Simulation summary

compound, symmetry, case, observed, theory, remark, result
cubic CrGaMn2, No. 225, +2.4% biaxial strain in the (001) plane, -, r²SCAN, "doubtful: the run may have ended in a false, metastable or unconverged electronic or spin state; without LO-TO splitting", ω_max(Γ) 248 1/cm
Ta2PtAl3, P63/mmc, -, -, HSE06, -, ΔE_f -0.74 eV atom⁻¹
monoclinic ordered Sn0.375Ge0.625, No. 8, -, -, PBEsol, -, DOS near E_F (about ±0.2 eV) 0.073 states/eV per atom
β-O7Si2Y2, No. 12, -, "shear modulus 65 GPa, Young's modulus 188 GPa (beta (type C), ceramic, 300 K, nanoindentation), Poisson's ratio 0.32", r²SCAN, -, shear modulus (VRH average) 62.60 GPa; Young's modulus (Voigt–Reuss–Hill average) 164.7 GPa; highest phonon frequency at q = 0 for the cell used in the calculation 1090 1/cm; VRH Poisson's ratio 0.316; longitudinal acoustic velocity (polycrystalline average) 7.616 km s⁻¹; transverse sound velocity v_t of the polycrystalline aggregate 3.954 km s⁻¹